We ran DFT-PBEsol on CaTa2O6 in P4/mmm and found that its volume is 13.4 Å³/atom. In the lab, CaTa2O6 (Pnma) shows a volume of 12.41 Å³/atom (diffraction).
We ran DFT (r2SCAN) on LaY3Fe4C4 in I4mm and found that its B_0 is 96 GPa.
When Ge3Si5 in R3m is calculated with hybrid DFT (HSE06), the computed bandgap energy is 0.95 eV.
We ran DFT (r2SCAN) on LaY3In4S12 (lanthanum yttrium indium sulfide) in No. 6 and found that its ρ is 4.617 g/cc, its average nearest-neighbor distance is 2.612 angstrom, its unit-cell parameter a is 6.526 angstrom, its b-axis length is 9.642 angstrom, its unit cell dimension c is 7.142 angstrom and its β angle of the conventional unit cell is 90.19 deg.
We ran DFT (r2SCAN) on Mn in No. 166 (biaxially strained by +2% in the (0001) plane, cell otherwise fixed) and found that its electronic density of states near the Fermi level (within about 0.2 eV) is 1.369 states/eV per atom, its average Fermi velocity is 2.786 10⁵ m/s, its energy relative to the unstrained structure is 18.34 meV per atom and its mean in-plane normal stress in the tension-positive convention is 13.27 GPa.
We ran hybrid DFT (HSE06) on intermetallic TiNbMoCo in No. 216 and found that its net spin moment is 0.16 μ_B/atom.
We ran DFT (LDA) on AlTaO4 in Cmmm (on the lattice of GaTaO4) and found that its computed E_g^dir is 1.876 eV.
We ran DFT-PBEsol on InGa6P7 (indium gallium phosphide) in No. 44 and found that its formation enthalpy is -0.37 eV/atom.
When Fr2MoCuI6 in Fm-3m (at 1 GPa) is calculated with DFT (r2SCAN) (remark: not the ground state; without LO-TO splitting), the highest phonon wavenumber at q = 0 (without LO–TO splitting) is 169 cm⁻¹.
We ran PET-OMat-S (machine-learned potential) on As2 C2 Ta1 Ti3 in No. 156 and found that its B_0 is 177 GPa.
We ran DFT (r2SCAN) on Bi2 O2 Te1 in No. 139 and found that its B_0 is 80 GPa.
When LiAuMoO4 (lithium gold molybdenum oxide) in No. 82 is calculated with DFT-PBEsol (remark: without LO-TO splitting), the highest phonon wavenumber at q = 0 (without LO–TO splitting) is 847 cm⁻¹.